Calculated properties

A neutral Sn-on-Ge antisite (Sn_Ge) (site 4 of 4) in ordered Sn₀.₂Ge₀.₈S₀.₂Te₀.₈ [No. 8] (30-atom cell, chemical potentials of the pure elements) was studied in rev-vdW-DF2 (remark: doubtful: it includes the strain energy of another functional's geometry), where its E_f equals -0.24 eV.
Within PBE+D3(BJ), a sheet of TaIrTe4 [Pmn21] (2 layers) is found to have a cleavage energy Ecl of 0.62 J/m2.
RbGaF₄(100) surface [No. 119] (11.1 Å thick film) was studied in DFT-PBE (remark: doubtful: it includes the strain energy of another functional's geometry), where its surface formation energy equals 0.06 J/m2.
ordered In₀.₅Al₀.₅P₀.₅As₀.₅(112̄0) surface [No. 160] (10.1 Å thick film) was studied in PBE+rVV10L (remark: doubtful: it includes the strain energy of another functional's geometry), where its surface formation energy equals 0.66 J/m2.
Within DFT-PBE, ordered Ga₀.₆₂₅Al₀.₃₇₅As [No. 156] is found to have a unit cell dimension a of 4.060 angstrom and a lattice parameter c of 26.71 angstrom.
LuYIr₆C₄ [No. 191] was studied in DFT-PBE, where its volume equals 13.1 Å^3/atom.
Experiment gives GeO2 (P42/mnm) a volume of 9.21 Å³/atom (diffraction). GeO2 [P63/mmc] was studied in DFT-PBE, where its volume equals 21.4 Å^3/atom.
Within SevenNet-l3i5 (machine-learned potential), Nb₃W₂C₂N₃ [No. 156] is found to have an E_form of -0.45 eV per atom.
SnSi₂CGe₂(100) surface [No. 119] (7.3 Å thick film) was studied in DFT-PBE, where its calculated VBM–CBM gap equals 0.00 eV.
A neutral Si vacancy in willemite-II Si3N4 [I-43d] (28-atom cell) was studied in DFT-PBE, where its total spin moment per cell equals 4 μB and its maximum spin magnetic moment on a single atom equals 0.235 μB.
cadmium tin phosphide (CdSnP₂) [No. 160] was studied in PBE+D3(BJ) (remark: doubtful: the average over energy may be far from the value at the Fermi level itself, and can even change the other way), where its density of states within about 0.4 eV of the Fermi energy equals 0.152 states/eV per atom.
Within WC, ordered Sc₀.₃₇₅Ga₀.₂₅Al₀.₃₇₅N [No. 6] is found to have a conduction-band effective mass of 0.30 mₑ.
Within DFT-PBE, ZrSnSi₂O₈ [No. 1] is found to have a D_calc of 2.852 g/cm^3, an avg. NN distance rNN of 1.740 angstrom, a unit cell dimension a of 5.202 angstrom, a lattice parameter b of 5.630 angstrom, a lattice parameter c of 7.835 angstrom and an average nearest-neighbor distance around Sn (CN = 4) of 1.961 angstrom.
β-yttrium disilicate(110) surface (16.3 Å thick film) was studied in HSE06@PBE, where its calculated VBM–CBM gap equals 5.89 eV.
Within DFT-PBEsol, ZrTi₂C [No. 194] is found to have a unit cell dimension a of 3.033 angstrom and a lattice parameter c of 15.21 angstrom.
Experiment gives Pd (Fm-3m) a volume of 14.71 Å³/atom (diffraction). face-centered cubic palladium was studied in DFT-PBE, where its volume equals 15.5 Å^3/atom.